Computed values

## tetragonal PtB (platinum monoboride) (I4<sub>1</sub>/amd, tetragonal)
r2SCAN-L results
atomic volume: 11.2 Å3/atom
experiment: PtB (P63/mmc): volume = 9.91 Å³/atom (diffraction)

## tetragonal RuCo<sub>2</sub>Al<sub>3</sub> (P4/mmm, tetragonal)
r2SCAN results
atomic volume: 12.0 Å3/atom